Crystal	Space group	Method	Enthalpy of formation [eV atom⁻¹]	experiment
HfNiGe	F-43m	PET-OMat-S (machine-learned potential)	-0.74	-
famatinite Cu3SbS4	I-42m	PET-MAD-S 1.6 (machine-learned potential)	-0.33	formation enthalpy -248 kJ/mol (powder, 298 K, EMF)
W2PdB2	Immm	DFT (PBEsol)	-0.26	-
HfRuPtSi2	I-4m2	DFT (PBE)	-0.76	-
L12 AuCu3	Pm-3m	DFT (PBEsol)	-0.05	formation enthalpy -29 kJ/mol (320 K)
Sb2AlNAs2	I-4m2	DFT (PBEsol)	0.27	-
TiTaAl2	P4/mmm	PET-MAD-S 1.6 (machine-learned potential)	-0.37	-
TaMoW2	P4/mmm	DFT (PBE)	-0.07	-
ordered Cd0.5Hg0.5S	P-4m2	DFT (PBEsol)	-0.39	-
NbAgCuAl	P4mm	DFT (PBEsol)	-0.12	-
TaTiGe2Si2	F222	PET-MAD-S 1.6 (machine-learned potential)	-0.39	-
B2NP	P-4m2	PET-OMAD-S (machine-learned potential)	-0.38	-
TlScSe2	I4/mcm	vdW-DF2	-1.29	-
B3N2As	I-4m2	DFT (PBE)	-0.18	-
MoGeSi	I4mm	PET-OMAD-S (machine-learned potential)	-0.40	-
CaPb3Te4	Pm-3m	DFT (PBEsol)	-0.68	-
ScAl2GaN4	R-3m	PET-OMAD-S+D3(BJ) (machine-learned potential)	-1.34	-
KSe3Br	R3m	PBEsol+D3(BJ)	-0.39	-
SbGa2AlN4	P-4m2	DFT (PBE)	-0.20	-
InAl3As4	P-43m	PET-MAD-S 1.6 (machine-learned potential)	-0.54	-
HfTiGe	R3m	DFT (PBEsol)	-0.20	-
NbSiC2	P-4m2	r2SCAN meta-GGA	-0.03	-
Nb2Mo3	R-3m	BLYP	-0.11	-
VRuSi	F-43m	DFT (PBEsol)	-0.25	-